Computed values

Q: What does HISS give for BaCu2O3 in Cmmm?
A: The density of states within about 0.4 eV of the Fermi level is 0.231 states/eV per atom.

Task: estimate the r2SCAN+D3(BJ) result for the (112̄0) surface plane of MgSc₂O in R3m (slab thickness = 6.4 Å).
Answer: density of states within about 0.2 eV of the Fermi level 0.868 states/eV per atom

Q: What does PET-MAD-S 1.6 (machine-learned potential) give for La₈Sb₂SeS₅ in Fmmm?
A: The bulk modulus is 67 GPa.

Task: estimate the HSE06 hybrid DFT result for CuInO₃ in R3m.
Answer: calculated band gap 0.00 eV

Task: estimate the r2SCAN+rVV10 result for a neutral Ta vacancy (next to 4 Mo and 4 Ta) in Ta3Mo in Fm-3m (32-atom cell, Ta-rich) (remark: doubtful: it includes the strain energy of another functional's geometry).
Answer: formation energy 3.66 eV

Task: estimate the PET-OMat-S (machine-learned potential) result for a substitutional Cd impurity at the In site (Cd(In)) (site 2 of 2) in PdIn in P6/mmm (1 out of 18).
Answer: substitution energy 0.38 eV

Task: estimate the M06-SX result for Cs2N3Cl in P4/mbm.
Answer: calculated band gap 5.32 eV

Q: What does HSE06 hybrid DFT give for neutral Pd on the W site (Pd(W)) in MgWPd₆ in P4/mmm (32-atom supercell)?
A: The density of states within about 0.4 eV of the Fermi level is 0.357 states/eV per atom.

Q: What does HSE06 hybrid DFT give for a substitutional Mn impurity at the Al site (Mn(Al)) in Pd₂Al in Pnma (1 out of 8) (remark: doubtful: it includes the strain energy of another functional's geometry)?
A: The substitution energy is 1.32 eV.

Task: estimate the HSE06 hybrid DFT result for the (0 0 1) surface plane of IrAsTe in P2₁/c (slab thickness = 12.4 Å) (remark: doubtful: it includes the strain energy of another functional's geometry).
Answer: surface energy 1.01 J/m2

Task: estimate the PBEsol+U result for a substitutional Rb impurity at the Cs site (Rb(Cs)) in CsK₂CoO₂ in I4/mmm (1 out of 5).
Answer: net spin moment of the cell 10 μB and largest spin moment on one atom 1.847 μB

Q: What does HISS give for SnSe in P21/m?
A: The mean electron effective mass is 0.18 m_e.

Task: estimate the HSE06 hybrid DFT result for Sr₂Pd₄SnSb₃ in P4̄m2.
Answer: density of states within about 0.4 eV of the Fermi level 0.396 states/eV per atom

Q: What does r2SCAN+rVV10 give for the (1 0 0) surface plane of BaNiRuGe₂ in I4̄m2 (slab thickness = 6.1 Å)?
A: The surface energy is 1.44 J/m2.

Task: estimate the r2SCAN meta-GGA result for a (110) film of NbRh2Al (about 8 Å thick, with Cd for the outermost Al) (remark: doubtful).
Answer: density of states within about 0.2 eV of the Fermi level 0.656 states/eV per atom

Task: estimate the DFT (PBEsol) result for a neutral S vacancy (site 1 of 2) in Cd2OS in Cm (32-atom cell, from the pure elements).
Answer: formation energy 2.11 eV

Q: What does HSE06 hybrid DFT give for the (0 1 0) surface plane of Mg₂Rh₃Si in Cmmm (slab thickness = 6.3 Å)?
A: The calculated band gap is 0.00 eV.

Task: estimate the revTPSS result for LiMoOsAl in F4̄3m.
Answer: density of states within about 0.4 eV of the Fermi level 0.220 states/eV per atom

Task: estimate the r2SCAN meta-GGA result for Sr₂SbBr in R3̄m (remark: doubtful).
Answer: mean electron effective mass 0.30 m_e

Q: What does PET-OMat-S (machine-learned potential) give for Cr3Pd7 in C2/m (remark: not the ground state)?
A: The volume is 14.9 Å³/atom.

Q: What does r2SCAN+SOC give for Pt₄S₃Se₃Te₂ in Cm?
A: The density of states within about 0.4 eV of the Fermi level is 0.297 states/eV per atom.

Q: What does r2SCAN meta-GGA give for the (1 1 0) surface plane of Mo₅Ir₄Ni in P4/mmm (slab thickness = 7.7 Å)?
A: The surface energy is 3.22 J/m2.

Task: estimate the DFT (PBEsol) result for the (11-20) surface of LaScPt2Ge2 in P-3m1 (8.7 Å film).
Answer: density of states within about 0.2 eV of the Fermi level 0.572 states/eV per atom

Q: What does HSE06 hybrid DFT give for a substitutional Ge impurity at the Si site (Ge(Si)) (site 2 of 4) in Pd₃NiSi₄ in Pm (1 out of 16)?
A: The substitution energy is 0.25 eV.

Task: estimate the r2SCAN meta-GGA result for Pd₃AuIn in Cmcm.
Answer: formation energy -0.34 eV/atom

Q: What does DFT (PBEsol) give for ZrSiO4 in I41/amd?
A: The calculated widest gap near the Fermi level is 4.698 eV and the calculated gap between filled and empty levels is 4.698 eV.
In experiments on it, the band gap is 6.5 eV (body-centred tetragonal, approximate experimental value).

Q: What does MS0 give for trirutile-type nickel tantalate?
A: The largest spin moment on one atom is 1.705 μB.
In experiments on it, the ordered moment is 1.6 μB (for Ni, 1.5 K, neutron powder diffraction).

Task: estimate the HSE06 hybrid DFT result for the (0 1 0) surface plane of La₂PdNiCu in P2₁/m (slab thickness = 14.5 Å).
Answer: calculated band gap 0.00 eV

Task: estimate the DFT (PBEsol) result for Cd₂HgMg₂S₄Se in Imm2 (remark: doubtful: the cell and its end members may not have kept one structure).
Answer: energy of mixing from Cd3Mg2S4Se and Hg3Mg2S4Se in the Imm2 structure 3.237 meV/atom

Q: What does GAM give for CuAlSTe in Cc?
A: The volume is 24.1 Å³/atom.

Task: estimate the TPSS result for In₂GaP₃ in Pmn2₁.
Answer: calculated widest gap near the Fermi level 0.919 eV and calculated gap between filled and empty levels 0.919 eV

Q: What does r2SCAN+rVV10 give for a substitutional Sn impurity at the Hg site (Sn(Hg)) in zinc-blende mercury selenide (1 out of 16)?
A: The substitution energy is 0.38 eV.